We ran r²SCAN+rVV10 on TlCrS₂ (thallium chromium sulfide) [R3̄m] and found that its volume is 20.4 Å³/atom. As measured, TlCrS2 (R3m) has a volume of 19.80 Å³/atom (diffraction).
We ran r²SCAN on the Au-Ti-Al compound Au₂TiAl [Fm3̄m] and found that its volume is 16.5 Å³/atom.
We ran r²SCAN on Pd3In2P [Cmcm] and found that its volume is 17.9 Å³/atom.
When Br₁₀C₂Ca₃Pr₄ [C2/m] is calculated with r²SCAN+rVV10, the volume is 29.6 Å³/atom.